Simulation summary

| Compound | Space group | System | Method | Remark | Theoretical E_g [eV] | experiment |
|---|---|---|---|---|---|---|
| CaAl1.5Lu0.5O4 | Pnma | configurationally random alloy | HSE06 | - | 6.0 | - |
| Cd0.886Zn0.114Se | P63mc | random alloy | HSE06 | - | 1.6 | - |
| V0.125Ti0.875O2 | P42/mnm | random alloy | HSE06 | The cell didn't keep the structure that is given, since the atoms of one kind of site moved 0.10 Å together, so its values are those of a distorted form | 2.4 | undoped V0.125Ti0.875O2 (alloy, I41/amd): band gap = 2.59 eV (295 K, diffuse reflectance) |
| Te0.148Zr0.852Se2 | P-3m1 | configurationally random alloy | HSE06 | - | 1.2 | - |
| Sr4Mn3O10 | Cmce | - | r2SCAN+U | - | 2.6 | - |
| SnS0.119O1.881 | P4_2/mnm | configurationally random alloy | HSE06 | - | 1.7 | - |
| LuNi0.25Co0.75O3 | Pnma | random alloy | HSE06 | - | 1.2 | - |
| YV0.75Fe0.25O3 | Pnma | random alloy | HSE06 | - | 2.1 | - |
| AgHI2 | Pccm | - | r2SCAN+rVV10 | - | 3.0 | - |
| ZrS1.519Te0.481 | P-3m1 | configurationally random alloy | HSE06 | - | 0.9 | - |
| tetragonal Eu3Bi2S4F4 | I4/mmm | - | r2SCAN+rVV10 | - | 0.0 | - |
| Cu2Si0.75Ge0.25Se3 | Cc | random alloy | HSE06 | - | 1.0 | - |